PET-OMat-S (machine-learned potential) predicts that seifertite (SiO2) has an atomic volume of 7.9 Å³ per atom. Experiment gives SiO2 (P3221) a volume of 12.56 Å³/atom (298 K, diffraction).

DFT (PBE) predicts that 3C-AlN (under biaxial strain of +1.6% in the (110) plane) (remark: without LO-TO splitting) has a highest optical phonon frequency at Γ of 622 cm-1. Measurements on AlN (F-43m) find a highest zone-centre phonon of 646 cm⁻¹ (film, infrared spectroscopic ellipsometry).

PBE+D3 predicts that a sheet of Ge2CO2 (+1.5% biaxial strain in its plane) has a strain-induced change in total energy of 4.890 meV per atom and an average in-plane stress (tensile positive) of 2.527 N/m.

r²SCAN+D3(BJ) predicts that demicheleite-(Cl) (BiSCl) (under biaxial strain of +0.5% in the (001) plane) has a calculated VBM–CBM gap of 2.14 eV. When unstrained BiSCl (SbSI type, Pnma) is measured, the band gap is 1.89 eV.

r²SCAN+D3(BJ) gives 1T-TiSe2 (space group P-3m1, no. 164) (+2% biaxial (0001) strain at constant perpendicular cell length) (remark: without LO-TO splitting) a highest optical phonon frequency at Γ of 292 cm-1.

SevenNet-0 (machine-learned potential) gives ordered In0.75Ga0.25N (space group P1, no. 1) (Cm atomic arrangement with 42% mixed pairs) an atomic volume of 15.0 Å³ per atom.

DFT (PBEsol) predicts that MnNbGe2 (space group P21) has an atomic volume of 15.0 Å³ per atom.

DFT (r2SCAN) gives GdHgPb intermetallic (space group P63/mmc, no. 194) a total magnetic moment per atom of 2.43 Bohr magnetons per atom.

DFT (r2SCAN) predicts that ordered In0.25Ga0.75N (space group P3m1, no. 156) has a Debye temperature (elastic) of 541.9 K.

DFT (r2SCAN) predicts that defect chalcopyrite CdIn2Te4 (space group I-4, no. 82) has an average electron effective mass of 0.13 m_0. When it is measured, the electron mass is 0.15 m_e (approximate, thermoelectric power).

DFT (PBEsol) predicts that chalcopyrite MgSiAs2 (space group I-42d) has an atomic volume of 23.3 Å³ per atom.

DFT (r2SCAN) gives Ni2Cu2N (nickel copper nitride) (space group P4/mmm, no. 123) (remark: doubtful) an electronic density of states near the Fermi level (within about 0.2 eV) of 0.412 states/eV per atom and a degree of spin polarisation around EF of -42.07 %.